Compound	Space group	System	Functional	Remark	Theoretical smallest direct gap [eV]	measured
Rb4GeS4	No. 215	-	HSE06@PBE	-	3.362	-
cubic barium zirconium oxide	No. 221	at a pressure of 3 GPa	GGA-PBE	-	3.400	BaZrO3 (cubic perovskite, Pm-3m) at ambient pressure: smallest direct gap 4.86 eV (UV-visible transmittance)
Pt4S3Se4Te	Pm	-	GGA-PBE	doubtful: the gap is so narrow that the bands may be crossed or inverted	0.323	-
ZrGeSi2O8	No. 82	under biaxial strain of +1.5% in the (001) plane	SCAN	-	2.611	-
fluorite cadmium difluoride	No. 225	under biaxial strain of -1.2% in the (001) plane	GGA-PBE	-	3.481	unstrained CdF2 (Fm-3m): smallest direct gap 8.4 eV
GaBO2S	No. 46	-	HSE06@PBE	-	3.382	-
lanthanum lutetium oxide (LaLuO3)	No. 156	-	GW (G0W0 from PBE)	doubtful	5.461	LaLuO3 (perovskite, Pnma): optical gap 5.6 eV
GaAlSb2	R3m	+3.38% shear strain between [1-100] and [11-20]	GGA-PBE	doubtful: the gap is so narrow that the bands may be crossed or inverted	0.100	-
SnSiP2	No. 160	-	HSE06@PBE	-	1.843	-
CdMg2O3	No. 156	-	PBE0@PBE	-	3.085	-
Li2TaNbO6	R-3	+1.5% shear strain between [11-20] and [1-100]	GGA-PBE	-	2.928	-
Ca2TiSnO6	P4/mmm	-	GGA-PBEsol	-	3.121	-
Al2ScN3	No. 156	+1.5% uniaxial strain parallel to [1-100]	HSE03	-	4.089	-
magnesium metastannate (MgSnO3)	No. 99	-	PBEsol+U	-	1.232	-
Li7TaO6	No. 146	under biaxial strain of +1% in the (0001) plane	HSE06@PBE	-	6.514	-
Cu2GaAlO4	No. 164	-	GW (G0W0 from PBE)	-	2.998	-
InGaN2	No. 156	-	WC	-	0.293	In0.5Ga0.5N (alloy, wurtzite, P63mc): band gap 1.75 eV (film, 295 K, optical absorption)
HfSSe	Pm	-1% biaxial strain in the (001) plane	PBE0@PBE	doubtful: the smearing may have much effect on the result	1.662	-
TiZrO4	No. 65	-	HSE	-	3.785	TiZrO4 (alloy, Pbcn): band gap 3.65 eV (diffuse reflectance at room temperature)
MgZnO2	No. 166	-	HSE06@PBE	-	4.539	MgZnO2 (alloy, P63mc): band gap 4.5 eV (film)
InAlN2	No. 166	-	HSE06@PBE	-	3.519	Al0.5In0.5N (alloy, wurtzite, P63mc): optical gap 2.56 eV (film, sputtered on sapphire, degenerate n-type 10^20-10^21 cm-3, Burstein-Moss shifted)
WMoS2Te2	No. 8	under biaxial strain of -0.75% in the (100) plane	r²SCAN	-	1.300	-
vacancy-ordered double perovskite cesium chlorostannate	-	-	GLLB-SC	-	5.037	band gap 3.9 eV (vacancy-ordered double perovskite)
Mg2ZnO3	P-6m2	-	PBE0	-	4.920	-
Cd2HgS3	No. 156	-	GW (G0W0 from PBE)	-	0.737	-
Al2PAs	No. 160	-	GW (G0W0 from PBE)	-	2.964	-
HgZn3S4	No. 6	-	GGA-PBEsol	-	1.085	-
AgInSSe	No. 9	-	PBEsol0	-	1.706	-
K2CdF2Br2	No. 123	using the K2CdF2I2 cell parameters	PBEsol+D3	-	3.483	-
SrSc2SnO6	No. 155	-	PW91	-	1.425	-
Cs2KLiCl4	P4mm	-	GGA-PBEsol	-	4.093	-
InAlO3	No. 167	-	GW (G0W0 from PBEsol)	-	3.676	-